Calculated properties

ordered Mg0.25Cd0.5Zn0.25Te in No. 111 / PBEsol / volume 32 Å³/atom
KInCl3 in No. 148 / SOGGA / static permittivity 11
Zr4InC2Se in No. 187, point defect Hf_Zr (site 2 of 2), 1 in 16 / HSE06 / density of states within about 0.4 eV of the Fermi level 0.183 states/eV per atom
Ta2W2Mo in No. 166, (10-11) surface, 11.3 Å film / r2SCAN / density of states within about 0.2 eV of the Fermi level 0.757 states/eV per atom
ordered In0.5GaAl0.5O3 in No. 148 / TM / mean electron mass 0.27 m_e
Ti3Si5C8 in No. 6, point defect V_C^{0} (site 6 of 8), 32-atom cell / PBEsol (remark: doubtful: the moment doesn't fit the electron count, so bands are partly filled on this k-mesh) / calculated widest gap near the Fermi level 0.641 eV / calculated gap between filled and empty levels 0.000 eV
RhTeS2 in No. 166, (11-20) surface, 3.5 Å film / r2SCAN / surface energy 0.5 J/m2
ZrCuSn in No. 62 / PBEsol / energy of formation -0.5 eV/atom
TiAu9 in No. 12 / HSE06 (remark: doubtful: it includes the strain energy of another functional's geometry) / energy of formation -0.1 eV/atom
CoCuSn4, (11-20) thin film, about 9 Å thick ({110} on the underlying cubic axes), with In for the outermost Sn / HSE06 / work function 4.3 eV
Zr4C3Si in No. 194, point defect V_Si^{0}, 64-atom cell, from the pure elements / HSE06 (remark: doubtful: it includes the strain energy of another functional's geometry) / defect formation energy 2.1 eV
Ti2CF2 in P-3m1 / rev-vdW-DF2 / density of states within about 0.4 eV of the Fermi level 0.353 states/eV per atom
CsRb3Pb4Br12 in Im-3m / r2SCAN / hole mass (harmonic mean over directions) 0.173 m_e
In2AlP3 in No. 8, (010) surface, 12.2 Å film / r2SCAN / ionization energy 5.6 eV
CaFeNiAs2 in No. 119, (100) surface, 4.0 Å film / PBEsol (remark: not the ground state; doubtful: this method may have relaxed the cell to another structure than the given one) / net moment 0.4 μB/atom
HgSe (mercuric selenide) in No. 62, freestanding sheet, 3 layers / rev-vdW-DF2 / hole mass (harmonic mean over directions) 0.154 m_e
PbSnSSe in No. 8 / PBEsol / volume 26 Å³/atom
MgHg3SeTe3 in Cm / r2SCAN / volume 33 Å³/atom
TiCl2 (titanium dichloride) in No. 160, freestanding sheet, 2 layers / HSE06+D3(BJ) / calculated band gap 1.4 eV
TiPt2Ga in No. 59, point defect V_Ga^{0}, 32-atom cell / HSE06 / density of states within about 0.4 eV of the Fermi level 0.364 states/eV per atom
Hf5Si3 in No. 193, point defect In_Hf (15-fold site), 1 in 20 / rev-vdW-DF2 / density of states within about 0.4 eV of the Fermi level 0.519 states/eV per atom
MnPt3O8, point defect Sb_Pt in a sheet, 1 in 9 / r2SCAN / ionization energy 6.2 eV
ordered GaSe0.5S0.5, point defect Se_Ga^{0} (next to 1 Ga, 1 S and 2 Se) in a sheet, 32-atom cell / r2SCAN+D3(BJ)-ATM (remark: doubtful) / ionization energy 5.6 eV
TmNi4Au in No. 216, point defect Cd_Au, 1 in 4 / HSE06 (remark: doubtful: the cells may be in different spin or electronic states, so their differences needn't come from the stated change) / density of states within about 0.4 eV of the Fermi level 0.660 states/eV per atom / spin polarisation near the Fermi level -75.17 % / net spin moment of the cell 13.29 μB / largest spin moment on one atom 1.494 μB
ordered Sc0.1Ga0.1Al0.8N in No. 8 / r2SCAN (remark: doubtful) / hole mass (harmonic mean over directions) 2.791 m_e
Cu2InSn in Pmc21 / HSE06 / energy of formation 0.0 eV/atom
TiMnRh2 in P4/mmm, (110) surface, 4.3 Å film / PBEsol / mean distance to the nearest neighbour 2.488 Å / distance between the film's outermost nuclei 2.272 Å / shortest distance between two atoms 2.464 Å
alpha-lead(IV) oxide, point defect Ni_Pb, 1 in 8 / HSE06 (remark: doubtful: it includes the strain energy of another functional's geometry) / substitution energy 1.8 eV
Sn2AsTe in No. 164, point defect Cl_Te (site 2 of 2), 1 in 9 / PBEsol / substitution energy -0.8 eV
LaZnC in No. 12, point defect Cu_Zn, 1 in 8 / r2SCAN / substitution energy 0.4 eV
TiFeSi in No. 62 / PBEsol / volume 13 Å³/atom; vs expt.: TiFeSi (Ima2): volume = 13.23 Å³/atom (diffraction)
shandite-type Rh3In2S2 / PBEsol / density of states within about 0.4 eV of the Fermi level 0.437 states/eV per atom / shear modulus (Hill average) 56.41 GPa / Young's modulus (Hill average) 145.7 GPa / elastic constant C11 218.1 GPa / elastic constant C12 82.80 GPa / elastic constant C13 67.92 GPa